Computed values

At the PBEsol level, α-cesium chloride (Pm3̄m) shows a polycrystalline longitudinal sound velocity of 2.815 km/s, a transverse sound velocity vt of the polycrystalline aggregate of 1.614 km/s and a Debye temperature from elastic wave velocities of 165.5 K. When it is measured, the longitudinal speed of sound is 2.839 km/s (CsCl structure, polycrystal, derived from elastic constants and density, VRH average), the transverse speed of sound is 1.586 km/s (CsCl type, 298 K, Hill average from single-crystal constants, ultrasonic pulse) and the Debye temperature is 174 K (CsCl type, calorimetric).
According to r2SCAN, the (101̄0) surface plane of manganese bismuth (MnBi) (P6₃/mmc) (t_film = 3.7 Å) (remark: doubtful: it includes the strain energy of another functional's geometry) has a surface energy of 0.6 J m⁻².
At the RPBE level, the (001) surface plane of cubic niobium carbide (t_film = 11.1 Å) shows an average DOS within approximately ±0.2 eV of the Fermi level of 0.356 states/eV per atom.
At the PBE level, nickel monosilicide (NiSi) (Pmmn) (biaxially strained by +0.75% in the (001) plane) shows an average DOS within approximately ±0.4 eV of the Fermi level of 0.294 states/eV per atom.
At the PBE level, Al_Si in silica (SiO₂) (R32) (sublattice concentration 1/9) shows a theoretical widest DOS gap near the Fermi level EF of 5.326 eV and a theoretical ε(lowest unoccupied) − ε(highest occupied) of 0.000 eV. Measurements on undoped SiO2 (phase not stated) find a band gap of 9.0 eV (indirect).
At the PBEsol+D3(BJ) level, Si substituting for As (site 3 of 8) in As4P (Cm) (1 in 24) shows an average DOS within approximately ±0.4 eV of the Fermi level of 0.167 states/eV per atom.
At the PW91 level, W₃Ag (Cmmm) shows a theoretical VBM–CBM gap of 0.0 eV.
At the r2SCAN level, Ge_N (site 6 of 6) in In₂GaAl₃N₆ (P3m1) (sublattice concentration 1/18) shows a total spin moment per cell of 1 Bohr magnetons and a maximum atom-resolved spin moment of 0.209 Bohr magnetons.
According to r²SCAN+D3(BJ)-ATM, the (010) surface plane of ordered In₀.₅Ga₀.₅Sb (Cm) (t_film = 11.4 Å) has a vacuum work function of 4.3 eV.
According to SevenNet-l3i5 (machine-learned potential), ordered AlP₀.₇₅As₀.₂₅ (R3m) has a lowest Γ-point phonon frequency excluding acoustic modes (imaginary reported as negative) of 69.46 cm^-1.
According to PBE, the (112̄0) surface plane of FeTaN₂ (P6̄m2) (t_film = 8.8 Å) has a surface energy of 1.4 J m⁻².
According to r²SCAN+rVV10, the (001) surface of CaBi2 (Cmcm) (9.1 Å film) (remark: doubtful: it includes the strain energy of another functional's geometry) has a surface energy of 0.6 J m⁻².
According to PW91, neutral Hf_Ti in ordered Hf₀.₅Zr₀.₂₅Ti₀.₂₅O₂ (I4̄) (periodic cell with 48 atoms) has a theoretical widest DOS gap near the Fermi level EF of 3.430 eV and a theoretical ε(lowest unoccupied) − ε(highest occupied) of 3.430 eV.
At the LDA level, orthorhombic germanium monosulfide (Pnma) shows a V/N of 19 A^3/atom. In experiments on it, the volume is 20.48 Å³/atom (diffraction).
According to PET-MAD-S 1.6 (machine-learned potential), neutral Mg_La (18-fold site) in Mg₁₇La₂ (P6₃/mmc) (lanthanum-rich, 38 atoms/cell) has a ΔEf of 1.9 eV.
According to PBE, a neutral Ni-on-Co antisite in CoNiSi2 (P21) (32-atom cell) has an average DOS within approximately ±0.4 eV of the Fermi level of 0.362 states/eV per atom.